DFT results

1. Mg2AsI (P3m1), (11-20) surface, 8.2 Å film: DFT (LDA) (remark: doubtful: it includes the strain energy of another functional's geometry) E_surf 0.59 J/m²
2. CuPt-ordered GaInSb₂, neutral antimony monovacancy (next to 1 Ga and 3 In), simulation box of 28 atoms: DFT (PBEsol) average outward relaxation of the first-neighbor shell around the defect -0.345 Å, maximum host-atom displacement 0.658 Å
3. Al₄As₃Ga₄P₅ (Cm, no. 8), neutral antisite arsenic on the phosphorus sublattice (site 1 of 5), 32-atom host supercell, chemical potentials taken from the elemental phases: RPBE (remark: doubtful: it includes the strain energy of another functional's geometry) formation energy 0.32 eV
4. PbSnSSe (R3m): DFT (r2SCAN) (remark: doubtful: the gap is so narrow that the bands may be inverted) average electron effective mass 0.15 m₀
5. ReSTe (I-4m2), neutral S vacancy, 24-atom cell, from the pure elements: DFT (PBEsol) formation energy 3.85 eV
6. NaCl-type AlAs: DFT (PBEsol) a 5.248 Å, mass density 4.683 g/cm^3, average nearest-neighbor distance 2.624 Å, mean bond length at the Al site for 6-fold coordination 2.624 Å [observed: AlAs (zincblende, F-43m): density 3.74 g/cm³ (300 K)]
7. B₃CIr₆LuY (P6̄m2, no. 187): SevenNet-l3i5 (machine-learned potential) formation enthalpy -0.48 eV/atom
8. B2 RuAl (Pm-3m), (110) surface, 8.5 Å film: DFT (PBEsol) (remark: doubtful: it includes the strain energy of another functional's geometry) E_surf 2.50 J/m²
9. AlN₃ScY (P3m1, no. 156), neutral nitrogen monovacancy (next to 3 Sc and 3 Y), simulation box of 24 atoms: DFT (r2SCAN) (remark: doubtful) calculated maximum gap around the Fermi energy 0.457 eV
10. H₄LiNa₃ (Pm3̄m, no. 221): WC orientationally averaged effective hole mass (harmonic average) 0.974 m₀
11. LaCoSi (P4/nmm), (100) surface, 10.0 Å film: optB86b-vdW work function Φ 3.12 eV [observed: LaCoSi (P4/nmm): work function 2.7 eV]
12. Fe₄Ni (110) surface (I4/m, no. 87), 4.5 Å thick film: PET-OMat-S (machine-learned potential) E_surf 2.56 J/m²
13. L12 Fe₃Ge: MACE-MPA-0 (machine-learned potential) V/N 12.2 Å3/atom [observed: Fe3Ge (P63/mmc): volume 12.21 Å³/atom (diffraction)]
14. Ag₃Ni (111) surface (Pm3̄m, no. 221), 4.5 Å thick film: DFT (r2SCAN) (remark: doubtful) electronic DOS in a window of about ±0.2 eV centered on the Fermi energy 0.602 states/eV per atom
15. GePt₂Si (001) surface (P2₁/c, no. 14), 7.3 Å thick film: DFT (LDA) work function Φ 5.06 eV
16. Be₂SSe₃Te₂Zn₄ (Cm, no. 8): PET-OMat-S (machine-learned potential) formation enthalpy -0.58 eV/atom
17. wurtzite AlN (P63mc), (11-20) surface, 9.4 Å film: HSE06@PBE electron affinity χ 2.53 eV [observed: AlN (P63mc): electron affinity 1.9 eV]
18. cubic Ag₂O (111) surface (Pn3̄m, no. 224), 10.9 Å thick film: DFT (LDA) electron affinity χ 5.10 eV
19. monoclinic KO3Cl (P21/m), (010) surface, 11.2 Å film: PET-MAD-S 1.6 (machine-learned potential) E_surf 0.23 J/m²
20. In3P2As (I-4m2), (100) surface, 6.3 Å film: PBE+D4 electron affinity χ 4.64 eV
21. KNbO₃ (Amm2, no. 38), neutral oxygen monovacancy (5-fold site), 30-atom host supercell, chemical potentials taken from the elemental phases: DFT (PBE) (remark: doubtful: it includes the strain energy of another functional's geometry) formation energy 5.22 eV
22. Ge₃Se₃SnTe (Pm, no. 6): DFT (PBE) calculated maximum gap around the Fermi energy 0.478 eV, calculated electronic gap between occupied and empty levels 0.478 eV
23. TaTiAl8 (P2/m), Ga substituting for Al (site 1 of 4), 1 in 32: r2SCAN+SOC (remark: doubtful: it includes the strain energy of another functional's geometry) substitution energy 0.13 eV
24. Hf₂Se₅Te₃Zr₂ (Pm, no. 6), nanosheet, number of layers: 2: PBE+D3(BJ) (remark: doubtful: the k-mesh, or the interpolation on it, may be too coarse) electronic DOS in a window of about ±0.2 eV centered on the Fermi energy 0.167 states/eV per atom
25. SeTi (101̄0) surface (P6₃/mmc, no. 194), 8.7 Å thick film: DFT (PBEsol) average nearest-neighbor distance 2.483 Å, extent of the slab's atomic coordinates along the surface normal 7.786 Å, minimum atomic pair distance r_min 2.415 Å
26. Au2In3Sn (R-3m), Cd substituting for Au (next to 5 In and 3 Sn), 25% Cd: r2SCAN+rVV10 electronic DOS in a window of about ±0.4 eV centered on the Fermi energy 0.343 states/eV per atom
27. CdMgS₄Zn₂ (112̄0) surface (P3m1, no. 156), 9.8 Å thick film: DFT (PBEsol) valence band maximum below the vacuum level 6.17 eV
28. SiGe (C2/c): DFT (PBEsol) a 7.840 Å, b 7.840 Å, c 6.786 Å
29. Ga₂SSe, nanosheet: hybrid DFT (HSE06) (remark: doubtful) electron affinity χ 3.66 eV
30. Al3As2Bi (I-4m2), (100) surface, 6.2 Å film: RPBE work function Φ 4.30 eV
31. BiS₂ (C2/m, no. 12): PET-OMat-S (machine-learned potential) formation enthalpy -0.26 eV/atom
32. CdP2 (I4122): DFT (PBEsol) formation enthalpy -0.11 eV/atom